First-principles data

When NbWAl10 (P312) (biaxial ε∥ = +0.75%, (0001) plane) is calculated with DFT (PBE), the mean atomic volume is 16.1 Å^3/atom.
When Nb3S4 (P6_3/m) is calculated with r2SCAN meta-GGA, the mean atomic volume is 19.5 Å^3/atom.
When InAlO3 (Pm-3m) is calculated with DFT (PBE), the mean atomic volume is 10.3 Å^3/atom.
We ran DFT (PBE) on 1T-RhTe2 and found that its mean atomic volume is 24.8 Å^3/atom. Measurements on RhTe2 (Pa-3) find a volume of 22.27 Å³/atom (diffraction).
We ran DFT (PBE) on α-Pb3V2O8 (C2) and found that its mean atomic volume is 16.2 Å^3/atom. In experiments on Pb3V2O8 (R-3m), the volume is 16.27 Å³/atom (diffraction).
We ran PBE+D3(BJ) on WMoS3Te (P3m1) and found that its mean atomic volume is 18.8 Å^3/atom.
We ran PET-OMat-S (machine-learned potential) on Zr3Ti4N7 (Immm) (biaxial ε∥ = -2%, (100) plane) and found that its mean atomic volume is 10.5 Å^3/atom.
We ran PET-OMat-S (machine-learned potential) on CoPd3 (P4/mmm) and found that its mean atomic volume is 14.5 Å^3/atom.
When MnCoPd2 (Pmmm) (+0.5% uniaxial strain along [001]) is calculated with MACE-MPA-0 (machine-learned potential), the mean atomic volume is 14.3 Å^3/atom.
We ran SevenNet-0 (machine-learned potential) on MnCoPd (P3m1) and found that its mean atomic volume is 12.2 Å^3/atom.
When Cd4SSe2Te (P3m1) is calculated with PET-MAD-S 1.6 (machine-learned potential), the mean atomic volume is 29.4 Å^3/atom.
We ran DFT (PBEsol) on Ba2ZrTiO6 (P4/mmm) (-1% uniaxial deformation along [001]) and found that its mean atomic volume is 13.6 Å^3/atom.
When ReMoSe4 (P2_1/m) is calculated with PBE+D3(BJ), the mean atomic volume is 20.0 Å^3/atom.
We ran MACE-MPA-0 (machine-learned potential) on Fe3C (Cmcm) (6 GPa) and found that its mean atomic volume is 9.1 Å^3/atom. Experimentally, Fe3C (Pnma) at ambient pressure has a volume of 9.67 Å³/atom (100 K, diffraction).
When Sn2AsBr (Amm2) (1.5 GPa) is calculated with rVV10, the mean atomic volume is 27.9 Å^3/atom.
We ran DFT (PBE) on Co (Fm-3m) (spin-polarized, FM) and found that its mean atomic volume is 10.9 Å^3/atom. When Co (Fm-3m) is measured, the volume is 11.13 Å³/atom (diffraction).
We ran DFT (PBE) on NbTaC (P3m1) and found that its mean atomic volume is 14.1 Å^3/atom.
We ran rigid-ion Morse (force field) on orthorhombic tridymite (SiO2) (C222_1) and found that its mean atomic volume is 15.2 Å^3/atom. In experiments on it, the volume is 15.08 Å³/atom (diffraction).
We ran GFN1-xTB (tight binding) on CuPt-ordered InAlP2 (R3m) and found that its mean atomic volume is 23.8 Å^3/atom.
We ran r2SCAN meta-GGA on ZrTi2N3 (Immm) (biaxial ε∥ = +0.5%, (001) plane) and found that its mean atomic volume is 10.5 Å^3/atom.
We ran DFT (PBEsol) on Mg3CTe (Pm-3m) and found that its mean atomic volume is 17.7 Å^3/atom.
When monoclinic LiYO2 (P21/c) (-1.2% biaxial strain in the (001) plane) is calculated with PET-OMat-S (machine-learned potential), the mean atomic volume is 13.0 Å^3/atom. Measurements on unstrained LiYO2 (P21/c) find a volume of 12.87 Å³/atom (diffraction).
When YInAl2O6 (R32) (biaxial ε∥ = -2%, (0001) plane) is calculated with PET-OMAD-S+D3(BJ) (machine-learned potential), the mean atomic volume is 9.6 Å^3/atom.
When Sr2HfTiO6 (Pmm2) (biaxial ε∥ = +3%, (010) plane) is calculated with DFT (PBEsol), the mean atomic volume is 13.5 Å^3/atom.
We ran DFT (PBE) on Sc2GaAl3N6 (C2/m) (ordering with C2/m symmetry, 43% of pairs unlike) and found that its mean atomic volume is 9.8 Å^3/atom.
We ran PET-OMat-S (machine-learned potential) on Sn3Ge5 (Pm) (0.5 GPa) and found that its mean atomic volume is 28.2 Å^3/atom.
We ran DFT-LDA on HgAl2Te4 (I-4) (at 2 GPa) and found that its mean atomic volume is 28.9 Å^3/atom.
We ran DFT (PBE) on InGaCuO4 (R3m) and found that its mean atomic volume is 12.0 Å^3/atom.
When MgNiAsCl (P-6m2) is calculated with PET-OMat-S (machine-learned potential), the mean atomic volume is 21.7 Å^3/atom.
When Co3Ni2Si10 (Immm) (biaxial ε∥ = -1%, (001) plane) is calculated with r2SCAN meta-GGA, the mean atomic volume is 12.5 Å^3/atom.
We ran PBE+U on CdV2N2O10 (Fdd2) and found that its mean atomic volume is 10.2 Å^3/atom.
When CaCu5-type YCu5 (P6/mmm) (-0.5% biaxial strain in the (0001) plane) is calculated with DFT (PBEsol), the mean atomic volume is 14.3 Å^3/atom. Experimentally, unstrained YCu5 (P6/mmm) has a volume of 14.81 Å³/atom (diffraction).